DFT results

We ran PBEsol+D3(BJ) on monoclinic Br3CsF6Rb2 (space group C2/m) and found that its m_e* is 1.09 m_e. We ran r²SCAN+D3(BJ) on monoclinic CuRhTe4 (space group P2/m) ([100] axis strained uniaxially by +1.6%) and found that its D(E) averaged from about 0.2 eV below to about 0.2 eV above E_F is 0.330 states/eV per atom. We ran MS0 on rhombohedral Mo2Ti2V (space group R-3m) and found that its D(E) averaged from about 0.2 eV below to about 0.2 eV above E_F is 1.248 states/eV per atom. We ran PET-OMat-S (machine-learned potential) on cubic Fe2MnSi (space group Fm-3m) and found that its lowest zone-center optical phonon frequency (negative if imaginary) is 268.4 cm-1. When orthorhombic Pd4Pt (space group Fmmm) is calculated with DFT-PBEsol, the D(E) averaged from about 0.4 eV below to about 0.4 eV above E_F is 1.684 states/eV per atom and the max. Γ phonon freq. (computed cell) is 225.0 cm-1. We ran DFT-HSE06 on tetragonal NiSiV2 (space group P4/mmm) and found that its D(E) averaged from about 0.2 eV below to about 0.2 eV above E_F is 0.595 states/eV per atom and its average Fermi velocity is 4.404 10⁵ m/s. When rhombohedral AlInO6SnSr (space group R3) ((11-20) biaxial strain, ε_∥ = +2%, ε_⊥ = 0) is calculated with DFT-PBEsol (remark: without LO-TO splitting), the highest Γ-point phonon frequency is 558 cm-1. When tetragonal AlCu4InSc6 (space group I4/mmm) is calculated with HISS, the theoretical VBM–CBM gap is 0.00 eV. When rhombohedral ordered Mg0.5Cd0.5Te (space group R3m) (-3% strain along the [0001] axis, no transverse cell relaxation) is calculated with BEEF-vdW, the theoretical VBM–CBM gap is 1.28 eV. We ran DFT-r2SCAN on MgHfO3 (space group R-3) (remark: doubtful) and found that its m_h* (harmonic average over directions) is 2.158 m_e. When orthorhombic CuW5 (space group Cmmm) (constrained to the W5Ag lattice) is calculated with DFT-HSE06, the D(E) averaged from about 0.2 eV below to about 0.2 eV above E_F is 0.500 states/eV per atom. When HfZrSn2O8 (space group C2) is calculated with DFT-PBEsol, the static dielectric constant κ is 23.1. When orthorhombic Cd3Mg2Te6Zn (space group C222) is calculated with PET-OMAD-S (machine-learned potential), the bulk elastic modulus is 39 GPa. We ran GLLB-SC on trigonal GaIn2N3 (space group P-3m1) (constrained to the Sc2GaN3 lattice) and found that its theoretical VBM–CBM gap is 1.93 eV. We ran MS0 on cubic B3CHf4 (space group Pm-3m) and found that its D(E) averaged from about 0.2 eV below to about 0.2 eV above E_F is 0.401 states/eV per atom. When monoclinic Al6NbTi (space group C2/m) is calculated with SevenNet-l3i5 (machine-learned potential), the formation energy per atom is -0.43 eV/atom. We ran DFT (LDA) on rhombohedral Ba2Zn3 (space group R-3m) (constrained to the Ba2Au3 lattice) and found that its D(E) averaged from about 0.2 eV below to about 0.2 eV above E_F is 1.007 states/eV per atom. We ran DFT (LDA) on tetragonal Al3PdSr (space group I4mm) and found that its lowest zone-center optical phonon frequency (negative if imaginary) is 103.3 cm-1. We ran DFT-r2SCAN on rhombohedral CdIn2O6Sn (space group R3) and found that its lattice parameter a is 5.515 Å, its length of lattice vector c is 14.62 Å, its ρ is 7.198 g/cm3, its average nearest-neighbor distance is 2.105 Å, its minimum first-shell distance around Cd is 2.207 Å and its longest Cd bond length in the first coordination shell is 2.477 Å. When GeSbTe3 (space group P21/m) (at 2 GPa) is calculated with DFT (LDA) (remark: doubtful), the D(E) averaged from about 0.2 eV below to about 0.2 eV above E_F is 0.546 states/eV per atom. When tetragonal ordered SnS0.75Se0.25 (space group I4/mmm) is calculated with DFT-r2SCAN, the mean atomic volume is 25.3 Å³/atom. When cubic ordered Mg0.25Zn0.75Se (space group P-43m) is calculated with DFT-r2SCAN, the m_e* is 0.15 m_e. When zinc-blende cadmium(II) selenide ([111] axis strained uniaxially by -1.6%) is calculated with PET-OMat-S (machine-learned potential), the E(ε) − E(0) is 1.314 meV per atom and the uniaxial stress σ (positive in tension) is -0.883 GPa. When orthorhombic CaMg2SSe2 (space group Imm2) is calculated with DFT-HSE06, the theoretical VBM–CBM gap is 3.44 eV. When trigonal BaSn2Te3 (space group P-3m1) is calculated with DFT-r2SCAN, the theoretical VBM–CBM gap is 0.97 eV. We ran DFT-r2SCAN on In2Ga3P4Sb (space group R3m) (+1.6% biaxial strain in the (0001) plane) and found that its E(ε) − E(0) is 5.672 meV per atom and its mean in-plane stress (negative in compression) is 2.292 GPa. When tetragonal Hf2RhZr (space group P4/mmm) is calculated with DFT-r2SCAN, the lattice parameter a is 3.279 Å, the length of lattice vector c is 7.353 Å, the ρ is 11.58 g/cm3 and the average nearest-neighbor distance is 2.890 Å. We ran DFT-r2SCAN on cubic perovskite BaMoO3 (space group Pm-3m) (+1% uniaxial strain along [001], other dimensions held) and found that its average nearest-neighbor distance is 2.191 Å, its minimum first-shell distance around Ba is 2.856 Å and its longest Ba bond length in the first coordination shell is 2.870 Å. When trigonal Hf2S2Se4Sn (space group P3m1) (-3% (0001) biaxial strain) is calculated with rVV10, the theoretical VBM–CBM gap is 0.00 eV. We ran DFT-PBEsol on SrTiPt2Ga (space group I-4m2) (-0.5% biaxial strain in the (001) plane) and found that its lowest zone-center optical phonon frequency (negative if imaginary) is 95.48 cm-1. When pyrite-type tin(IV) oxide is calculated with DFT-PBEsol, the mean atomic volume is 11.1 Å³/atom. In the lab, SnO2 (P42/mnm) shows a volume of 11.91 Å³/atom (diffraction). We ran HSE12s on cubic La3OZn (space group Pm-3m) and found that its mean atomic volume is 25.6 Å³/atom.